Calculated properties

crystal  symmetry  case  functional  remark  result  measured
CuPt-ordered InAs0.5P0.5  R3m  -  r2SCAN+rVV10  -  magnetic moment 0.00 μB per atom  -
monoclinic LiOH·3H2O  Pm  -  r2SCAN+D4  -  density 1.66 g/cm³  -
tetragonal AsKV  P4/nmm  -  r2SCAN+rVV10  the magnetic order is undecided  magnetic moment 1.00 μB per atom  -
FeWCl6  C2/c  -  r2SCAN+U+rVV10  -  magnetic moment 0.00 μB per atom  -
trigonal GeMoN2S  P3m1  -  r2SCAN+rVV10  -  computed smallest direct gap 2.07 eV  -
3R-Se2W  -  -  HSE06  -  computed electronic band gap 1.57 eV  Se2W (2H): band gap = 1.2 eV (indirect, bulk, approximate)
monoclinic (NH4)2B4O7·H2O  C2  window: 50 400  r2SCAN+rVV10  -  maximum IR mode intensity (50–400 cm⁻¹) 96 km/mol per formula unit; ΣI_IR/V (50–400 cm⁻¹) 5.01 km/mol per Å³; intensity of the strongest IR band in the 50–400 cm⁻¹ region relative to the total IR intensity at all frequencies 1 %; highest zone-centre vibrational wavenumber excluding the longitudinal-optical (LO) shift 3557 cm^-1  -
WO2  P21  -  PBEsol, at 300 K with vibrations  -  mean atomic volume at T = 300 K from the PBEsol functional with lattice vibrations 10.85 Å³/atom  WO2 (P21/c): volume = 11.09 Å³/atom (diffraction)
BaCaMnH7  P-421m  -  PBEsol  -  formation energy from the elements -0.45 eV atom⁻¹  -
tetragonal Al4MoRe3  P4mm  -  PBE  -  density 10.83 g/cm³; energy above the convex hull of competing phases -9 meV per atom; E_coh 5.75 eV atom⁻¹; N(E_F) 0.35 per eV per atom  -
tetragonal AgBaF4  I4/mcm  -  r2SCAN  -  maximum atomic magnetic moment μ_max 0.57 μ_B; saturation magnetic polarisation J_s 0.00 T; lowest energy among non-FM spin configurations, referenced to FM -2 meV per magnetic atom  -
tetragonal BiIr2PbZr2  P-4m2  -  r2SCAN  -  incompressibility 143 GPa  -
tetragonal Mn2O6W  P4_2/mnm  -  r2SCAN+rVV10  -  maximum atomic magnetic moment μ_max 3.25 μ_B; saturation magnetic polarisation J_s 0.00 T; lowest energy among non-FM spin configurations, referenced to FM -47 meV per magnetic atom  -
monoclinic FeNiO5V  C2/c  -  r2SCAN  -  lowest energy among non-FM spin configurations, referenced to FM -122 meV per magnetic atom  -
tetragonal Ge2Pt2Y  I4/mmm  -  r2SCAN  -  density 11.22 g/cm³; energy above the convex hull of competing phases 89 meV per atom; E_coh 5.51 eV atom⁻¹; N(E_F) 0.49 per eV per atom  -
orthorhombic Mn4P2Se  Pmmn  -  r2SCAN  -  maximum atomic magnetic moment μ_max 4.14 μ_B; saturation magnetic polarisation J_s 0.00 T; lowest energy among non-FM spin configurations, referenced to FM -457 meV per magnetic atom  -